Calculated properties

LaTeCl (P4/nmm) / r2SCAN+rVV10 / calculated VBM–CBM gap 0.90 eV
monoclinic HgCd2Cl6 (C2/m) / r2SCAN+D4 / DOS effective mass of electrons m_de 0.52 m_e / smallest splitting between the lowest and next conduction bands near the conduction band minimum 1.66 eV / effective electron mass m_n* in the direction of lowest mass 0.51 m_e / electron effective mass in the heaviest direction 0.59 m_e / splitting between the lowest and next conduction bands at the conduction band minimum 1.78 eV / hole density-of-states effective mass 4.12 m_e
Li3VO4 (Pmn21) / DFT-r2SCAN / calculated smallest direct gap 4.52 eV [expt.: optical gap 3.87 eV (single crystal, UV-visible transmission edge)]
orthorhombic Zr3Be4H (Imm2) / DFT-r2SCAN / magnetization M 0.06 μ_B/atom